DFT results

Calculations on tetragonal SrGeN [P4/nmm] with DFT-PBEsol yield a bulk modulus of 72 GPa. Calculations on monoclinic LaAlSe2 [Pm] with DFT-PBEsol yield a bulk modulus of 66 GPa. With MACE-MPA-0 (machine-learned potential), we obtain for orthorhombic CrRu2ZnGa [Pmmn] (2:2 superlattice) a bulk modulus of 183 GPa. With SevenNet-0 (machine-learned potential), we obtain for monoclinic Cu5Au5Sn2 [P2] (1:1 superlattice) a bulk modulus of 118 GPa. Calculations on wurtzite CdSe [P63mc] with DFT-r2SCAN yield a bulk modulus of 52 GPa. Experiment gives it a bulk modulus of 53 GPa (wurtzite). With PET-OMat-S (machine-learned potential), we obtain for hexagonal ZnCrN2 [P63mc] a bulk modulus of 248 GPa. With SevenNet-l3i5 (machine-learned potential), we obtain for tetragonal LaRh2Si2N [I4/mmm] a bulk modulus of 170 GPa. With MACE-MPA-0 (machine-learned potential), we obtain for tetragonal Ta8CuAuGa2 [P4212] (2:2 superlattice) a bulk modulus of 207 GPa. Calculations on LaSc2Si [Cmcm] with PET-MAD-S 1.6 (machine-learned potential) yield a bulk modulus of 58 GPa. With DFT-PBEsol, we obtain for FrCdAs [P-6m2] a bulk modulus of 28 GPa. Calculations on orthorhombic Na2ZnFeF6 [Amm2] (2:2 superlattice) with MACE-MPA-0 (machine-learned potential) yield a bulk modulus of 55 GPa. With DFT-r2SCAN, we obtain for orthorhombic IrGeP [Pmn21] a bulk modulus of 185 GPa. Calculations on Pd2AlSn [Pmc21] (1 + 1 superlattice) with DFT-PBEsol yield a bulk modulus of 128 GPa. With DFT-PBEsol, we obtain for orthorhombic SnGeS4 [P2221] (2:2 superlattice) a bulk modulus of 17 GPa. With MACE-MPA-0 (machine-learned potential), we obtain for Zr2Ta2FeCo [P4212] (1 + 1 superlattice) a bulk modulus of 170 GPa. Calculations on tetragonal ZrTaV2GeSi [P4mm] (1:1 superlattice) with SevenNet-0 (machine-learned potential) yield a bulk modulus of 176 GPa. With SevenNet-0 (machine-learned potential), we obtain for tetragonal ScInN2 [P-4m2] (1:1 superlattice) a bulk modulus of 129 GPa. Calculations on hexagonal TiNbIr2SiGe [P-6m2] (2:2 superlattice) with PET-OMat-S (machine-learned potential) yield a bulk modulus of 209 GPa. Calculations on tetragonal Zn2Cd2SSeTe2 [P-4] (2:2 superlattice) with Stillinger-Weber (force field) yield a bulk modulus of 62 GPa. With MACE-MPA-0 (machine-learned potential), we obtain for Y4CdAuZn2 [P2/m] (2 + 2 superlattice) a bulk modulus of 61 GPa. Calculations on orthorhombic La2Co2NiPt [Pmna] (2:2 superlattice) with PET-OMat-S (machine-learned potential) yield a bulk modulus of 89 GPa. Calculations on Zr6FeSe2 [P-62m] with MACE-MPA-0 (machine-learned potential) yield a bulk modulus of 148 GPa. Calculations on monoclinic Nb5Ru [C2/m] with PET-OMAD-S (machine-learned potential) yield a bulk modulus of 176 GPa. Calculations on hexagonal Mn2Al4GaGe [P-6m2] (1:1 superlattice) with PET-OMat-S (machine-learned potential) yield a bulk modulus of 108 GPa. With MACE-MPA-0 (machine-learned potential), we obtain for rhombohedral LiCaCl3 [R3c] a bulk modulus of 12 GPa. Calculations on orthorhombic Ta4Mn3Fe [Pmmm] with PET-OMat-S (machine-learned potential) yield a bulk modulus of 221 GPa. With PET-MAD-S 1.6 (machine-learned potential), we obtain for orthorhombic BaPdAgBiSb [Pma2] (2:2 superlattice) a bulk modulus of 60 GPa. Calculations on monoclinic WBC [P2/m] (1:1 superlattice) with DFT-PBEsol yield a bulk modulus of 363 GPa. With DFT-PBEsol, we obtain for tetragonal Hf2CrCd [P4/mmm] a bulk modulus of 123 GPa. Calculations on rhombohedral Ca2SiGeO6 [R-3m] (2:2 superlattice) with rigid-ion Morse (force field) yield a bulk modulus of 224 GPa. With PET-OMat-S (machine-learned potential), we obtain for orthorhombic Co2CuSn [Amm2] a bulk modulus of 141 GPa. With DFT-HSE06, we obtain for trigonal CrMoP2 [P-3m1] (1:1 superlattice) a bulk modulus of 228 GPa.